r2SCAN meta-GGA predicts that TiIr [#65] has a lattice parameter along the a axis of 5.933 Å, a unit-cell parameter b of 6.849 Å, a cell parameter along the c axis of 2.922 Å, a D_calc of 13.43 g/cm3 and a nearest-neighbor distance averaged over all atoms of 2.656 Å.
r2SCAN meta-GGA gives In6AlAs6Bi [#160] a frequency of the lowest Γ-point optical mode (negative values denote imaginary frequencies) of 20.27 cm-1.
GGA-PBEsol predicts that HfZr4Cu [#123] has a V/N of 20.3 Å³/atom.
GGA-PBEsol predicts that LiNi2Si [#225] has a DOS near EF (about ±0.2 eV) of 0.575 states/eV per atom, an average band velocity magnitude at EF of 5.127 10⁵ m/s, a direction-averaged ωp of 6.957 eV and a directionally averaged resistivity–mean free path product of 6.257 10⁻¹⁶ Ω m².
r2SCAN meta-GGA predicts that Ca2LaTaO6 [#148] (ε_biax = +0.8% in the (0001) plane) has a lattice parameter along the a axis of 5.974 Å, a cell parameter along the c axis of 14.17 Å, a D_calc of 5.641 g/cm3, a nearest-neighbor distance averaged over all atoms of 2.113 Å, a min. Ca–1NN distance of 2.338 Å and a first-shell Ca bond distance (max.) of 2.520 Å.
r2SCAN meta-GGA predicts that ordered EuCuSi0.5Ge0.5 [#187] has a transverse elastic wave velocity in the polycrystal of 2.323 km/s and a Debye temperature from elastic constants of 277.9 K.
GGA-PBEsol gives Hf4RuCo [I422] a ΔHf of -0.34 eV atom⁻¹.
HSE06 hybrid DFT predicts that Ge3Si2 [R-3m] (+4.5% biaxial strain in the (0001) plane, other dimensions held) has a calculated direct gap Eg,dir of 0.487 eV, a ΔE vs. the undeformed cell of 52.83 meV/atom and a direction-averaged in-plane stress σip (positive for tension) of 7.802 GPa.
PET-OMat-S (machine-learned potential) gives Au5InSb [#123] a stiffness matrix element C44 of 9.13 GPa, a Poisson's ratio νH in the Hill approximation of 0.460, a vL (polycrystal) of 2.657 km/s, a transverse elastic wave velocity in the polycrystal of 0.722 km/s and a Debye temperature from elastic constants of 88.96 K.
GGA-PBEsol predicts that BeCdZn4S2TeSe3 [#1] has a reciprocal of the direction-averaged inverse hole effective mass of 0.284 m₀, a Hill-averaged shear modulus GH of 28.92 GPa, a Young's modulus (Voigt–Reuss–Hill average) of 75.56 GPa, a highest Γ-point phonon frequency of the simulation cell of 497.3 cm-1, a mixing energy relative to Be2Zn4S2TeSe3 and Cd2Zn4S2TeSe3 in the C2 structure of -7.660 meV/atom and a Poisson's ratio νH in the Hill approximation of 0.306.
r2SCAN meta-GGA predicts that YCuMnGe2 [#119] (+1.5% uniaxial deformation along [110], cell otherwise fixed) has a DOS near EF (about ±0.2 eV) of 0.399 states/eV per atom, a near-EF spin polarization of -36.46 %, a maximum local spin moment of 3.680 μ_B, a ΔE vs. the undeformed cell of 1.953 meV/atom and a σ (uniaxial, tension positive) of 2.365 GPa.
In the lab, Si3N4 (P63/m) shows a thermal conductivity of 30 W/(m K) (ceramic, hot-pressed with sintering aids), a thermal conductivity of 69 W/(m K) (in the basal plane, 300 K) and a thermal conductivity of 180 W/(m K) (β, single crystal, along c, single grain within a sintered ceramic, thermoreflectance microscopy). PET-OMat-S (machine-learned potential) predicts that β-Si3N4 [#176] has an average κL at room temperature of 151.4 W/(m K), a basal-plane (⊥ c) lattice thermal conductivity at room temperature of 106.5 W/(m K), a c-axis phonon thermal conductivity κph at room temperature of 241.3 W/(m K) and a κl,avg (300 K, no isotope scattering) of 158.2 W/(m K).
HISS predicts that Ba2Au [#139] has a frequency of the lowest Γ-point optical mode (negative values denote imaginary frequencies) of 49.11 cm-1.
MACE-MPA-0 (machine-learned potential) gives Rh2PdZn3 [P4/mmm] a Hill-averaged shear modulus GH of 63.87 GPa, a Young's modulus (Voigt–Reuss–Hill average) of 167.6 GPa, a stiffness matrix element C11 of 199.0 GPa, a stiffness matrix element C12 of 123.7 GPa, a stiffness matrix element C13 of 123.3 GPa and a stiffness matrix element C33 of 200.7 GPa.
HSE06 hybrid DFT gives ordered In0.8Ga0.2P0.2As0.8 [#44] a calculated band gap of 0.60 eV.
DFT-LDA predicts that Al4NAs2Bi [#82] has a DOS near EF (about ±0.2 eV) of 0.110 states/eV per atom.
OFR2 gives fluorite-type CoSi2 [Fm-3m] (+1% biaxial strain in the (001) plane) a DOS near EF (about ±0.2 eV) of 0.345 states/eV per atom, an average band velocity magnitude at EF of 7.396 10⁵ m/s, a ΔE vs. the undeformed cell of 1.591 meV/atom and a direction-averaged in-plane stress σip (positive for tension) of 2.271 GPa.
r2SCAN+rVV10 gives WF5 [#15] (ε_biax = +1.2% in the (001) plane) a first-shell W bond distance (max.) of 1.980 Å and a strain along the (001) plane normal of -0.178 %.
r2SCAN+rVV10 gives Sr2ZrSnO6 [#6] a V/N of 18.2 Å³/atom.
Measurements on RbH (Fm-3m) find a bulk modulus of 10 GPa (powder, high-pressure X-ray diffraction). GGA-PBEsol predicts that rock-salt RbH [#225] has an incompressibility of 12 GPa.
LAK gives Ta2W7 [P-3m1] a DOS near EF (about ±0.2 eV) of 0.313 states/eV per atom.
r2SCAN meta-GGA predicts that Ag2PdSn [#123] has a DOS near EF (about ±0.4 eV) of 0.373 states/eV per atom and a highest Γ-point phonon frequency of the simulation cell of 174.7 cm-1.
vdW-DF-cx gives ZrIrCoAl [#216] (ε_biax = -1.2% in the (001) plane) a magnetization M of 0.24 μB per atom.
GGA-PBEsol gives Cd3In2GaBi3S3 [Cm] (on the lattice of Cd3In2GaSb3S3) a DOS near EF (about ±0.4 eV) of 0.095 states/eV per atom.
MACE-MPA-0 (machine-learned potential) gives WCo2Ni [#123] a stiffness matrix element C44 of 156.5 GPa, a Poisson's ratio νH in the Hill approximation of 0.277, a vL (polycrystal) of 5.950 km/s, a transverse elastic wave velocity in the polycrystal of 3.305 km/s and a Debye temperature from elastic constants of 483.1 K.
r2SCAN meta-GGA gives CsRbSrSe2O8 [#160] a ΔHf of -1.69 eV atom⁻¹.
In experiments on unstrained AgInTe2 (I-42d), the highest zone-centre phonon is 168 cm⁻¹ (far-infrared reflectivity). HSE06 hybrid DFT gives AgInTe2 [#122] (under uniaxial strain of +1.5% in the [110] direction) (remark: without LO-TO splitting) a highest-frequency Γ mode without LO–TO splitting of 165 cm-1.
TASK gives Mg4AlNbO8 [#216] (remark: doubtful) a conduction-band effective mass of 3.05 m₀.
r2SCAN meta-GGA predicts that Ag2CuAsTe4 [#82] has a frequency of the lowest Γ-point optical mode (negative values denote imaginary frequencies) of 24.61 cm-1.
GGA-PBEsol predicts that Mg2Bi2O7 [#12] (constrained to the Mg2V2O7 lattice) has a frequency of the lowest Γ-point optical mode (negative values denote imaginary frequencies) of -193.7 cm-1.
r2SCAN+rVV10 gives Ni4InGe3 [#229] a ΔHf of 0.01 eV atom⁻¹.
rVV10 predicts that ordered SbSeBr0.25Cl0.75 [#156] has a conduction-band effective mass of 0.28 m₀.